Relaxed structures from a DFT study of Cu on Hf's site in HfS2 (P-3m1)

They can include metastable forms and reference structures, such as a clean host or a free molecule. Learned potentials proposed many of the starting structures, and made any amorphous part.

A periodic cell (CuHf17S36, charge -3), relaxed in r2SCAN+rVV10:
54
Lattice="10.8913 0 0 5.4457 9.4321 0 0 0 11.7602" pbc="T T T"
Hf 7.371 0.007 0.003
Hf 7.202 6.388 0.022
Hf 10.875 6.285 0.071
Hf 14.541 6.394 0.055
S 3.635 2.107 1.427
S 7.242 2.117 1.433
S 10.892 2.068 1.384
S 5.448 5.235 1.449
S 9.067 5.209 1.412
S 12.706 5.203 1.418
S 10.892 8.397 1.412
S 7.399 8.332 1.54
S 14.426 8.344 1.492
S 9.077 1.049 4.447
S 10.895 4.185 4.444
S 9.072 7.337 4.449
S 12.714 7.339 4.449
S 1.814 1.05 4.45
S 5.45 1.056 4.453
S 3.633 4.193 4.455
S 7.261 4.192 4.454
S 5.449 7.339 4.452
Hf 3.63 0.004 5.876
Hf 7.264 0.001 5.883
Hf 10.887 0.001 5.88
Hf 1.814 3.142 5.885
Hf 5.446 3.147 5.897
Hf 9.075 3.142 5.88
Hf 3.635 6.29 5.879
Hf 7.262 6.288 5.885
Hf 10.895 6.286 5.861
S 3.631 2.094 7.313
S 7.264 2.096 7.312
S 10.891 2.095 7.312
S 5.445 5.243 7.319
S 9.08 5.239 7.307
S 12.707 5.24 7.307
S 7.263 8.385 7.309
S 10.892 8.379 7.303
S 14.522 8.384 7.313
S 1.937 1.096 10.211
S 5.453 1.04 10.345
S 8.978 1.089 10.278
S 7.262 4.225 10.346
S 10.89 4.205 10.313
S 5.443 7.339 10.332
S 9.091 7.321 10.324
S 12.693 7.321 10.336
S 3.618 4.229 10.353
Cu 6.176 9.168 11.581
Hf 9.114 3.037 11.728
Hf 5.439 3.157 11.681
Hf 3.563 0.009 11.751
Hf 12.632 3.047 11.758

A periodic cell (CuHf17S36, charge -1), relaxed in r2SCAN+rVV10:
54
Lattice="10.8913 0 0 5.4457 9.4321 0 0 0 11.7602" pbc="T T T"
Cu 10.894 0.009 0.005
Hf 10.917 6.31 0.021
Hf 9.018 9.414 0.008
Hf 12.633 3.139 0.201
Hf 9.135 3.163 0.203
S 5.452 5.258 1.339
S 7.1 8.416 1.273
S 14.698 8.436 1.267
S 9.008 5.358 1.428
S 12.784 5.353 1.42
S 10.9 8.402 1.436
S 3.667 2.072 1.474
S 7.228 2.074 1.471
S 10.891 2.29 1.654
S 5.45 1.044 4.447
S 3.628 4.186 4.447
S 7.267 4.184 4.447
S 5.447 7.34 4.438
S 9.078 7.34 4.445
S 12.71 7.34 4.441
S 1.817 1.05 4.454
S 9.076 1.05 4.452
S 10.894 4.201 4.465
Hf 0 0 5.88
Hf 3.632 0.002 5.88
Hf 7.265 -0.001 5.88
Hf 5.447 3.136 5.877
Hf 9.082 3.143 5.89
Hf 12.705 3.144 5.891
Hf 3.636 6.288 5.87
Hf 7.258 6.286 5.869
Hf 10.895 6.295 5.883
S 3.631 2.092 7.319
S 7.262 2.091 7.317
S 10.893 2.093 7.323
S 5.446 5.23 7.295
S 9.075 5.246 7.312
S 12.713 5.245 7.314
S 7.263 8.382 7.304
S 10.893 8.388 7.313
S 14.522 8.381 7.307
S 5.457 7.135 10.101
S 5.445 1.031 10.324
S 3.562 4.081 10.338
S 7.336 4.075 10.335
S 9.117 7.361 10.289
S 12.677 7.36 10.288
S 10.894 4.176 10.421
S 1.647 0.999 10.491
S 9.242 1.02 10.487
Hf 3.715 6.295 11.556
Hf 7.21 6.272 11.557
Hf 5.425 3.122 11.74
Hf 7.324 0.019 11.752

A periodic cell (CuHf17S36, charge -1, atomic moments summing to 1.5 μB), relaxed in r2SCAN+rVV10 with forces of up to 0.11 eV/Å left:
54
Lattice="10.8913 0 0 5.4457 9.4321 0 0 0 11.7602" pbc="T T T"
Cu 0.003 0.001 0
Hf 7.314 0.006 0.002
Hf 9.1 3.1 -0.001
Hf 3.658 6.336 0.004
Hf 7.244 6.334 0.001
Hf 10.894 6.294 0.032
S 10.893 2.034 1.396
S 3.641 2.097 1.424
S 7.259 2.103 1.436
S 5.452 5.226 1.425
S 9.072 5.233 1.431
S 12.715 5.231 1.429
S 7.205 8.419 1.399
S 10.894 8.401 1.433
S 14.572 8.415 1.41
S 1.816 1.048 4.447
S 9.079 1.046 4.444
S 10.895 4.188 4.443
S 5.446 7.34 4.447
S 9.075 7.339 4.446
S 12.715 7.339 4.44
S 5.449 1.051 4.453
S 3.634 4.191 4.453
S 7.261 4.189 4.455
Hf 0.001 0.001 5.88
Hf 3.629 0.003 5.881
Hf 7.268 -0.001 5.879
Hf 1.816 3.14 5.88
Hf 5.446 3.143 5.891
Hf 9.082 3.138 5.879
Hf 3.634 6.291 5.88
Hf 7.258 6.291 5.881
Hf 10.897 6.289 5.869
S 3.628 2.095 7.32
S 7.266 2.092 7.316
S 10.895 2.094 7.314
S 5.445 5.243 7.318
S 9.081 5.241 7.303
S 12.708 5.24 7.307
S 7.262 8.386 7.312
S 10.893 8.382 7.306
S 14.525 8.383 7.313
S 5.451 1.029 10.326
S 3.631 4.202 10.334
S 7.273 4.201 10.328
S 10.89 4.206 10.332
S 9.088 7.33 10.326
S 12.702 7.339 10.334
S 1.77 1.019 10.353
S 9.139 1.015 10.362
S 5.45 7.398 10.365
Hf 5.454 3.136 11.728
Hf 1.792 3.101 11.756
Hf 9.03 9.428 11.759

A periodic cell (CuHf17S36, charge +1), relaxed in r2SCAN+rVV10:
54
Lattice="10.8913 0 0 5.4457 9.4321 0 0 0 11.7602" pbc="T T T"
Hf 5.485 3.151 0.049
Hf 3.7 6.395 0.016
Hf 7.301 6.35 0.232
Hf 9.104 9.376 0.337
S 11.115 1.672 0.86
S 7.39 2.107 1.331
S 9.171 5.077 1.371
S 14.469 8.418 1.408
S 3.631 2.207 1.488
S 5.416 5.242 1.498
S 12.697 5.274 1.466
S 11.008 8.367 1.484
S 7.385 8.265 1.677
S 1.833 1.049 4.444
S 5.449 1.054 4.436
S 9.104 1.051 4.415
S 3.641 4.194 4.447
S 7.271 4.206 4.442
S 10.913 4.188 4.423
S 12.736 7.34 4.426
S 5.465 7.341 4.457
S 9.09 7.338 4.46
Hf 0.017 0.009 5.88
Hf 3.646 0.007 5.888
Hf 7.279 0.015 5.859
Hf 1.828 3.142 5.876
Hf 5.459 3.15 5.873
Hf 9.086 3.146 5.855
Hf 3.652 6.295 5.88
Hf 7.279 6.296 5.895
Hf 10.906 6.288 5.863
S 3.643 2.102 7.325
S 7.277 2.102 7.291
S 10.898 2.105 7.307
S 5.455 5.242 7.319
S 9.103 5.236 7.307
S 12.72 5.242 7.303
S 7.271 8.397 7.332
S 10.921 8.386 7.298
S 14.531 8.394 7.3
S 8.891 1.096 10.1
S 3.691 4.213 10.289
S 7.181 4.291 10.287
S 10.979 4.258 10.27
S 12.728 7.305 10.293
S 5.258 1.049 10.409
S 5.508 7.27 10.372
S 9.018 7.453 10.446
S 1.324 1.038 10.88
Hf 9.001 3.159 11.44
Hf 7.285 0.058 11.567
Hf 1.964 3.4 11.733
Hf 10.87 6.333 11.729
Cu 16.062 9.037 11.716

A periodic cell (CuHf17S36, charge -2, atomic moments summing to 0.8 μB), relaxed in r2SCAN+rVV10:
54
Lattice="10.8913 0 0 5.4457 9.4321 0 0 0 11.7602" pbc="T T T"
Cu 10.892 0.012 0.006
Hf 8.986 9.425 0.007
Hf 9.139 3.105 0.105
Hf 12.644 3.099 0.102
Hf 10.906 6.301 0.059
S 14.618 8.399 1.348
S 7.239 2.086 1.449
S 5.451 5.236 1.385
S 9.036 5.298 1.42
S 12.756 5.295 1.423
S 7.176 8.391 1.354
S 10.896 8.409 1.428
S 3.657 2.088 1.453
S 10.895 2.258 1.586
S 5.448 7.338 4.442
S 9.077 7.341 4.443
S 12.711 7.341 4.442
S 1.818 1.05 4.453
S 5.449 1.048 4.451
S 9.078 1.05 4.452
S 3.633 4.186 4.451
S 7.264 4.186 4.45
S 10.895 4.193 4.459
Hf 0.002 0 5.88
Hf 3.632 0.001 5.88
Hf 7.265 0 5.881
Hf 1.816 3.144 5.889
Hf 5.448 3.139 5.889
Hf 9.079 3.143 5.889
Hf 3.636 6.287 5.871
Hf 7.26 6.287 5.871
Hf 10.895 6.293 5.872
S 3.633 2.092 7.32
S 7.263 2.091 7.319
S 10.894 2.094 7.318
S 5.447 5.237 7.303
S 9.078 5.245 7.309
S 12.71 5.245 7.309
S 7.264 8.381 7.306
S 10.893 8.384 7.309
S 14.523 8.381 7.308
S 5.451 7.171 10.172
S 5.448 1.024 10.331
S 3.588 4.139 10.336
S 7.308 4.136 10.341
S 9.106 7.347 10.309
S 12.686 7.344 10.307
S 1.724 1.034 10.412
S 9.165 1.045 10.404
S 10.894 4.197 10.374
Hf 5.438 3.131 11.701
Hf 3.702 6.334 11.656
Hf 7.207 6.329 11.654
Hf 7.357 0.007 11.752

A periodic cell (CuHf17S36, atomic moments summing to 0.8 μB), relaxed in r2SCAN+rVV10 with forces of up to 0.15 eV/Å left:
54
Lattice="10.8913 0 0 5.4457 9.4321 0 0 0 11.7602" pbc="T T T"
Hf 5.479 3.14 0.032
Hf 3.703 6.404 0
Hf 7.281 6.359 0.188
Hf 9.087 9.383 0.331
S 11.146 1.683 0.873
S 7.392 2.108 1.341
S 9.15 5.085 1.366
S 14.449 8.393 1.413
S 3.652 2.208 1.494
S 5.423 5.24 1.478
S 12.694 5.285 1.466
S 10.995 8.374 1.485
S 7.38 8.261 1.655
S 5.456 1.06 4.442
S 9.101 1.059 4.43
S 3.642 4.201 4.447
S 7.273 4.205 4.449
S 10.911 4.193 4.438
S 12.726 7.339 4.443
S 1.833 1.055 4.45
S 5.465 7.342 4.455
S 9.095 7.338 4.465
Hf 0.014 0.008 5.879
Hf 3.651 0.007 5.885
Hf 7.279 0.01 5.867
Hf 1.833 3.151 5.88
Hf 5.454 3.155 5.877
Hf 9.089 3.151 5.874
Hf 3.65 6.296 5.879
Hf 7.276 6.298 5.892
Hf 10.912 6.291 5.881
S 3.642 2.101 7.324
S 7.269 2.104 7.295
S 10.908 2.103 7.312
S 5.457 5.245 7.317
S 9.095 5.242 7.315
S 12.727 5.245 7.311
S 7.276 8.4 7.326
S 10.918 8.391 7.31
S 14.533 8.391 7.303
S 8.909 1.083 10.116
S 3.695 4.194 10.289
S 7.207 4.271 10.286
S 10.968 4.272 10.269
S 5.496 7.239 10.325
S 12.715 7.313 10.293
S 5.274 1.037 10.405
S 9.03 7.455 10.436
S 1.36 1.054 10.878
Hf 9.013 3.143 11.452
Hf 7.297 0.048 11.591
Hf 12.838 3.396 11.738
Hf 10.868 6.328 11.746
Cu 16.01 9.032 11.658

A periodic cell (CuHf17S36, charge +1), relaxed in r2SCAN+rVV10:
54
Lattice="10.8913 0 0 5.4457 9.4321 0 0 0 11.7602" pbc="T T T"
Hf 5.442 3.155 0.048
Hf 7.292 6.353 0.263
Hf 9.041 9.379 0.358
S 11.121 1.786 1.027
S 14.568 8.514 1.196
S 7.334 2.105 1.391
S 3.606 2.21 1.492
S 9.175 5.133 1.459
S 5.379 5.258 1.496
S 12.708 5.331 1.459
S 10.98 8.397 1.506
S 7.408 8.231 1.736
S 9.115 1.044 4.446
S 1.855 1.043 4.48
S 5.471 1.051 4.472
S 3.664 4.182 4.474
S 7.285 4.189 4.48
S 10.933 4.178 4.452
S 5.48 7.33 4.477
S 9.106 7.333 4.486
S 12.752 7.331 4.451
Hf 1.846 3.136 5.907
Hf 5.466 3.144 5.911
Hf 9.111 3.141 5.886
Hf 3.667 6.286 5.902
Hf 7.296 6.288 5.925
Hf 10.927 6.282 5.893
Hf 5.479 9.429 5.899
Hf 9.113 9.429 5.92
Hf 12.741 9.429 5.883
S 7.301 2.088 7.334
S 10.92 2.092 7.338
S 5.47 5.238 7.347
S 9.119 5.232 7.333
S 12.737 5.239 7.33
S 10.939 8.373 7.331
S 14.548 8.38 7.328
S 3.658 2.093 7.356
S 7.287 8.389 7.357
S 8.817 1.198 10.089
S 3.673 4.194 10.285
S 10.92 4.284 10.295
S 5.567 7.186 10.323
S 12.684 7.338 10.287
S 5.221 1.054 10.417
S 7.235 4.265 10.352
S 9.002 7.458 10.469
Cu 15.622 9.116 10.993
S 1.194 1.025 11.057
Hf 7.22 0.064 11.632
Hf 9.023 3.213 11.628
Hf 3.696 6.382 11.72
Hf 10.871 6.359 11.741
Hf 12.782 3.412 11.751

A periodic cell (CuHf17S36, charge +1), relaxed in r2SCAN+rVV10 with forces of up to 0.13 eV/Å left:
54
Lattice="10.8913 0 0 5.4457 9.4321 0 0 0 11.7602" pbc="T T T"
Hf 5.47 3.133 0.009
Hf 14.534 6.326 0.218
Hf 12.741 9.322 0.325
S 10.706 1.667 0.953
S 3.576 2.082 1.325
S 12.651 5.059 1.379
S 9.123 5.278 1.444
S 7.371 8.412 1.352
S 7.326 2.179 1.452
S 5.539 5.215 1.469
S 10.83 8.342 1.481
S 14.396 8.196 1.707
S 1.771 1.063 4.41
S 5.42 1.065 4.42
S 9.039 1.06 4.435
S 3.601 4.214 4.429
S 7.236 4.207 4.42
S 10.848 4.198 4.419
S 5.409 7.349 4.438
S 12.677 7.349 4.447
S 9.029 7.351 4.41
Hf 3.595 0.02 5.848
Hf 5.426 3.166 5.845
Hf 12.676 3.16 5.848
Hf 7.224 0.019 5.874
Hf 10.856 0.012 5.866
Hf 9.034 3.153 5.865
Hf 7.218 6.298 5.862
Hf 10.852 6.301 5.856
Hf 14.491 6.306 5.882
S 3.603 2.118 7.277
S 7.222 2.113 7.309
S 10.857 2.113 7.297
S 5.415 5.251 7.304
S 9.042 5.258 7.29
S 12.662 5.254 7.294
S 7.232 8.395 7.287
S 10.844 8.398 7.29
S 14.487 8.405 7.319
S 2.068 1.078 10.08
S 7.264 4.204 10.272
S 10.87 4.229 10.252
S 3.727 4.266 10.296
S 9.121 7.291 10.267
S 5.701 1.016 10.396
S 5.416 7.292 10.368
S 12.813 7.418 10.43
S 9.649 0.988 10.981
Cu 6.088 9.197 11.433
Hf 1.921 3.145 11.49
Hf 3.687 0.023 11.585
Hf 9.005 3.379 11.733
Hf 10.944 6.303 11.721
Hf 7.229 6.382 11.731

A periodic cell (CuHf17S36, charge -2, atomic moments summing to 0.8 μB), relaxed in r2SCAN+rVV10 with forces of up to 0.15 eV/Å left:
54
Lattice="10.8913 0 0 5.4457 9.4321 0 0 0 11.7602" pbc="T T T"
Hf 9.001 9.395 0.012
Hf 12.819 9.408 0.008
Hf 1.775 3.074 0.105
Hf 9.146 3.082 0.112
Hf 10.916 6.279 0.077
Cu 10.898 0.199 0.151
S 5.465 5.215 1.403
S 9.048 5.274 1.437
S 12.773 5.272 1.433
S 7.181 8.382 1.356
S 10.909 8.389 1.442
S 14.639 8.398 1.365
S 3.673 2.062 1.461
S 7.256 2.062 1.463
S 10.909 2.227 1.605
S 1.822 1.038 4.468
S 5.451 1.038 4.468
S 9.081 1.039 4.469
S 3.635 4.173 4.466
S 7.271 4.175 4.462
S 10.896 4.184 4.471
S 5.452 7.329 4.456
S 9.079 7.326 4.457
S 12.715 7.328 4.459
Hf 1.816 3.133 5.903
Hf 5.455 3.131 5.901
Hf 9.083 3.134 5.902
Hf 3.642 6.274 5.886
Hf 7.263 6.273 5.885
Hf 10.896 6.281 5.889
Hf 5.451 9.42 5.897
Hf 9.08 9.418 5.895
Hf 12.714 9.42 5.896
S 3.637 2.081 7.33
S 7.267 2.081 7.332
S 10.894 2.083 7.333
S 5.451 5.225 7.317
S 9.08 5.234 7.325
S 12.714 5.234 7.324
S 7.266 8.367 7.322
S 10.897 8.372 7.325
S 14.527 8.368 7.323
S 5.469 7.124 10.181
S 5.463 1.006 10.344
S 9.121 7.32 10.319
S 12.696 7.32 10.323
S 1.746 1.028 10.419
S 9.175 1.034 10.416
S 3.605 4.12 10.354
S 7.322 4.113 10.351
S 10.909 4.173 10.39
Hf 5.458 3.109 11.719
Hf 3.727 6.317 11.666
Hf 7.217 6.305 11.663

A periodic cell (CuHf17S36, charge -3), relaxed in r2SCAN+rVV10:
54
Lattice="10.8913 0 0 5.4457 9.4321 0 0 0 11.7602" pbc="T T T"
Hf 7.306 0.025 0.046
Hf 9.092 3.079 0.005
Hf 7.169 6.416 0.017
Hf 14.529 6.405 0.048
Hf 10.851 6.314 0.089
Cu 15.919 9.283 0.18
S 3.608 2.133 1.422
S 10.866 2.067 1.383
S 12.661 5.221 1.422
S 9.017 5.252 1.43
S 10.814 8.423 1.43
S 7.191 8.456 1.383
S 7.216 2.14 1.454
S 5.415 5.261 1.461
S 14.328 8.331 1.594
S 1.785 1.069 4.463
S 5.422 1.065 4.472
S 9.04 1.059 4.462
S 3.602 4.211 4.463
S 7.221 4.207 4.469
S 10.864 4.208 4.457
S 5.407 7.35 4.464
S 9.045 7.352 4.461
S 12.675 7.355 4.47
Hf 3.598 0.017 5.891
Hf 7.231 0.01 5.912
Hf 10.86 0.017 5.896
Hf 5.408 3.156 5.913
Hf 9.045 3.154 5.887
Hf 12.674 3.16 5.896
Hf 7.232 6.309 5.896
Hf 10.862 6.302 5.885
Hf 14.486 6.301 5.896
S 3.589 2.104 7.325
S 7.239 2.111 7.332
S 10.862 2.111 7.327
S 5.413 5.26 7.329
S 9.049 5.255 7.322
S 12.668 5.25 7.332
S 7.229 8.4 7.33
S 10.851 8.391 7.328
S 14.493 8.392 7.331
S 1.929 1.155 10.224
S 9.009 1.047 10.34
S 5.444 1.073 10.349
S 7.238 4.235 10.349
S 10.838 4.23 10.326
S 9.044 7.341 10.331
S 3.605 4.264 10.352
S 5.376 7.385 10.358
S 12.662 7.36 10.36
Hf 3.504 0.051 11.712
Hf 12.64 3.077 11.707
Hf 5.414 3.181 11.703

A periodic cell (CuHf17S36, charge -3), relaxed in r2SCAN+rVV10 with forces of up to 0.18 eV/Å left:
54
Lattice="10.8913 0 0 5.4457 9.4321 0 0 0 11.7602" pbc="T T T"
Hf 3.562 0.016 0.039
Hf 14.566 6.417 0.011
Hf 10.897 6.317 0.08
Hf 7.227 6.406 0.067
Cu 5.712 9.332 0.193
S 10.872 2.038 1.347
S 3.64 2.139 1.439
S 7.26 2.128 1.41
S 9.098 5.207 1.413
S 12.729 5.238 1.423
S 5.427 5.254 1.445
S 10.945 8.43 1.42
S 14.555 8.453 1.397
S 7.42 8.337 1.584
S 10.883 4.194 4.449
S 9.066 1.05 4.453
S 1.809 1.052 4.455
S 5.435 1.055 4.466
S 3.626 4.195 4.458
S 7.249 4.194 4.46
S 5.443 7.342 4.457
S 9.071 7.34 4.468
S 12.696 7.344 4.455
Hf 3.62 0.003 5.9
Hf 7.254 0.002 5.894
Hf 10.885 0.004 5.891
Hf 5.432 3.143 5.907
Hf 9.068 3.139 5.884
Hf 12.698 3.143 5.883
Hf 7.257 6.285 5.893
Hf 10.888 6.284 5.888
Hf 14.517 6.289 5.879
S 3.608 2.093 7.334
S 7.254 2.094 7.319
S 10.885 2.094 7.319
S 5.431 5.241 7.325
S 9.071 5.232 7.321
S 12.703 5.236 7.318
S 7.249 8.376 7.325
S 10.887 8.377 7.327
S 14.516 8.376 7.319
S 8.939 1.151 10.203
S 1.839 1.031 10.343
S 5.42 1.054 10.334
S 3.623 4.243 10.344
S 10.907 4.238 10.319
S 7.247 4.268 10.341
S 12.697 7.343 10.319
S 5.481 7.414 10.387
S 9.086 7.355 10.356
Hf 7.361 0.046 11.697
Hf 9.097 3.073 11.676
Hf 12.659 3.076 11.748
Hf 5.452 3.163 11.688

A periodic cell (CuHf17S36, atomic moments summing to 0.8 μB), relaxed in r2SCAN+rVV10 with forces of up to 0.13 eV/Å left:
54
Lattice="10.8913 0 0 5.4457 9.4321 0 0 0 11.7602" pbc="T T T"
Hf 5.441 3.143 0.039
Hf 12.787 3.412 -0.001
Hf 7.276 6.365 0.237
Hf 9.031 9.388 0.367
S 11.136 1.801 1.038
S 14.532 8.477 1.27
S 7.341 2.109 1.39
S 9.158 5.129 1.434
S 3.628 2.217 1.509
S 5.385 5.255 1.486
S 12.702 5.331 1.465
S 10.975 8.397 1.507
S 7.399 8.231 1.722
S 12.746 7.329 4.449
S 1.85 1.048 4.47
S 5.469 1.048 4.463
S 9.115 1.044 4.452
S 3.651 4.194 4.467
S 7.289 4.196 4.474
S 10.934 4.186 4.458
S 5.476 7.336 4.473
S 9.111 7.333 4.49
Hf 3.662 0.001 5.909
Hf 1.847 3.136 5.904
Hf 5.46 3.146 5.895
Hf 9.111 3.143 5.891
Hf 3.662 6.291 5.897
Hf 7.29 6.295 5.914
Hf 10.933 6.288 5.898
Hf 5.484 9.431 5.896
Hf 12.736 9.423 5.881
S 3.657 2.093 7.348
S 7.285 2.091 7.308
S 10.924 2.09 7.337
S 5.468 5.237 7.332
S 9.114 5.239 7.329
S 12.742 5.234 7.33
S 10.927 8.384 7.331
S 14.553 8.387 7.324
S 7.291 8.393 7.351
S 8.832 1.174 10.104
S 3.673 4.189 10.292
S 7.236 4.262 10.349
S 10.929 4.288 10.297
S 5.537 7.167 10.292
S 12.682 7.338 10.288
S 5.237 1.044 10.424
S 9.008 7.469 10.466
S 1.226 1.04 11.071
Cu 15.634 9.098 11.073
Hf 7.251 0.054 11.64
Hf 9.023 3.187 11.599
Hf 3.703 6.4 11.726
Hf 10.872 6.359 11.754

A periodic cell (CuHf17S36, charge -3), relaxed in r2SCAN+rVV10 with forces of up to 0.13 eV/Å left:
54
Lattice="10.8913 0 0 5.4457 9.4321 0 0 0 11.7602" pbc="T T T"
Cu 0.002 0.001 0.001
Hf 9.141 3.056 0.014
Hf 12.653 3.064 0.015
Hf 12.805 9.43 0.001
Hf 10.892 6.284 0.075
S 3.652 2.105 1.429
S 7.248 2.106 1.429
S 5.451 5.231 1.43
S 9.052 5.238 1.412
S 12.732 5.236 1.418
S 7.262 8.385 1.431
S 10.892 8.401 1.42
S 14.519 8.376 1.434
S 10.897 2.133 1.466
S 3.643 4.185 4.45
S 7.25 4.188 4.442
S 10.897 4.187 4.441
S 5.455 7.331 4.448
S 9.068 7.336 4.441
S 12.72 7.347 4.442
S 1.823 1.057 4.455
S 5.454 1.068 4.452
S 9.069 1.054 4.454
Hf 3.641 0.001 5.868
Hf 7.255 -0.001 5.892
Hf 5.448 3.146 5.909
Hf 9.07 3.156 5.876
Hf 12.708 3.154 5.889
Hf 3.637 6.278 5.871
Hf 7.269 6.275 5.884
Hf 10.894 6.288 5.851
Hf 5.448 9.431 5.88
S 3.624 2.085 7.319
S 7.271 2.096 7.321
S 10.887 2.101 7.309
S 5.445 5.245 7.322
S 9.091 5.246 7.317
S 12.701 5.248 7.309
S 7.274 8.377 7.307
S 10.888 8.366 7.309
S 14.518 8.374 7.306
S 5.452 1.033 10.342
S 9.08 1.049 10.329
S 1.823 1.054 10.328
S 3.61 4.198 10.341
S 7.292 4.196 10.348
S 10.895 4.205 10.33
S 5.448 7.299 10.294
S 9.096 7.328 10.327
S 12.692 7.325 10.33
Hf 5.45 3.152 11.684
Hf 3.691 6.368 11.745
Hf 7.205 6.378 11.746
Hf 3.538 0 11.759

A periodic cell (CuHf17S36, charge -2, atomic moments summing to 0.8 μB), relaxed in r2SCAN+rVV10 with forces of up to 0.13 eV/Å left:
54
Lattice="10.8913 0 0 5.4457 9.4321 0 0 0 11.7602" pbc="T T T"
Hf 7.218 6.368 0.001
Hf 10.884 6.269 0.055
Hf 14.53 6.362 0.119
Hf 12.786 9.382 0.119
S 10.952 2.014 1.351
S 3.642 2.09 1.376
S 9.067 5.22 1.425
S 12.689 5.161 1.423
S 10.827 8.387 1.422
S 7.232 8.458 1.351
S 7.268 2.12 1.451
S 5.48 5.214 1.454
S 14.371 8.284 1.6
S 1.823 1.039 4.444
S 5.463 1.046 4.445
S 9.08 1.042 4.449
S 3.645 4.19 4.45
S 7.269 4.185 4.445
S 10.898 4.182 4.443
S 5.456 7.33 4.444
S 9.078 7.331 4.44
S 12.713 7.33 4.457
Hf 1.826 3.135 5.875
Hf 5.461 3.139 5.884
Hf 9.081 3.137 5.877
Hf 3.642 6.286 5.881
Hf 7.266 6.28 5.876
Hf 10.894 6.281 5.871
Hf 5.45 9.422 5.875
Hf 9.089 9.43 5.869
Hf 12.715 9.424 5.886
S 3.644 2.091 7.301
S 7.272 2.089 7.317
S 10.898 2.088 7.303
S 5.455 5.234 7.314
S 9.081 5.233 7.306
S 12.713 5.233 7.304
S 7.273 8.378 7.3
S 10.895 8.375 7.308
S 14.528 8.379 7.316
S 1.965 1.121 10.16
S 5.54 1.025 10.341
S 7.296 4.2 10.332
S 10.88 4.201 10.303
S 3.669 4.266 10.341
S 9.092 7.301 10.306
S 9.165 0.961 10.42
S 12.716 7.328 10.378
S 5.425 7.435 10.422
Cu 0.189 0.099 11.625
Hf 3.579 0.022 11.659
Hf 1.821 3.071 11.659
Hf 5.477 3.148 11.697
Hf 9.139 3.047 11.759

A periodic cell (CuHf35S72, charge -3), relaxed in r2SCAN+rVV10:
108
Lattice="10.8913 -6.2881 -5.8801 0 12.5762 -5.8801 10.8913 6.2881 5.8801" pbc="T T T"
S 10.894 -2.098 -7.323
S 9.078 1.043 -7.305
S 12.699 1.044 -7.306
S 7.263 4.188 -7.307
S 10.891 4.184 -7.306
S 14.521 4.187 -7.301
S 5.452 7.337 -7.305
S 9.076 7.332 -7.31
S 12.707 7.333 -7.307
S 16.327 7.34 -7.305
S 3.652 10.468 -7.313
S 7.266 10.474 -7.306
S 10.893 10.477 -7.31
S 14.517 10.473 -7.304
S 18.136 10.467 -7.31
Cu 0.721 12.305 -6.029
Hf 12.626 -3.27 -5.865
Hf 10.884 -0.052 -5.858
Hf 7.279 -0.043 -5.873
Hf 5.445 3.143 -5.879
Hf 9.073 3.126 -5.875
Hf 12.707 3.125 -5.873
Hf 16.336 3.143 -5.871
Hf 3.609 6.329 -5.872
Hf 7.252 6.287 -5.877
Hf 10.891 6.283 -5.887
Hf 14.531 6.289 -5.872
Hf 5.423 9.445 -5.853
Hf 9.071 9.435 -5.879
Hf 12.711 9.437 -5.875
Hf 1.757 9.551 -5.859
Hf 3.554 12.579 -5.874
Hf 7.232 12.576 -5.875
Hf 10.892 12.577 -5.877
Hf 14.555 12.578 -5.873
Hf 16.36 9.454 -5.849
Hf 20.005 9.57 -5.822
S 10.882 -4.201 -4.48
S 9.068 -1.054 -4.452
S 12.712 -1.057 -4.454
S 7.258 2.096 -4.448
S 10.89 2.091 -4.444
S 14.522 2.09 -4.449
S 5.45 5.236 -4.449
S 9.08 5.236 -4.449
S 12.702 5.236 -4.448
S 16.336 5.238 -4.448
S 3.65 8.369 -4.437
S 7.276 8.374 -4.442
S 10.89 8.376 -4.448
S 14.508 8.376 -4.439
S 18.134 8.367 -4.434
S 5.488 11.522 -4.439
S 9.088 11.522 -4.448
S 12.694 11.524 -4.446
S 16.3 11.526 -4.439
S 19.85 11.499 -4.4
S 1.988 11.463 -4.331
S 1.954 1.09 -1.522
S 19.841 1.089 -1.474
S 5.482 1.05 -1.432
S 9.086 1.053 -1.424
S 12.695 1.052 -1.425
S 16.297 1.051 -1.434
S 3.638 4.194 -1.431
S 7.271 4.199 -1.428
S 10.888 4.199 -1.421
S 14.505 4.201 -1.433
S 18.13 4.21 -1.439
S 5.449 7.338 -1.423
S 9.079 7.339 -1.42
S 12.699 7.34 -1.421
S 16.332 7.339 -1.425
S 7.259 10.479 -1.422
S 10.889 10.485 -1.424
S 14.521 10.481 -1.423
S 9.072 13.64 -1.415
S 12.711 13.631 -1.417
S 10.891 16.756 -1.426
Hf 18.255 0.007 -0.001
Hf 20.012 3.012 -0.028
Hf 5.418 3.129 -0.019
Hf 9.069 3.139 0.009
Hf 12.712 3.139 0.004
Hf 16.361 3.125 -0.024
Hf 3.607 6.244 -0.006
Hf 7.252 6.288 0.007
Hf 10.89 6.292 0.018
Hf 14.53 6.286 0.001
Hf 9.073 9.448 0.007
Hf 12.707 9.449 0.005
Hf 7.28 12.619 -0.003
Hf 10.886 12.628 -0.012
S 3.643 2.099 1.445
S 7.263 2.102 1.436
S 10.891 2.098 1.439
S 14.516 2.104 1.434
S 18.128 2.11 1.442
S 5.447 5.236 1.431
S 9.074 5.242 1.44
S 12.706 5.242 1.437
S 16.327 5.237 1.433
S 7.261 8.387 1.436
S 10.89 8.39 1.438
S 14.52 8.387 1.431
S 9.077 11.535 1.433
S 12.7 11.533 1.435
S 10.895 14.678 1.458
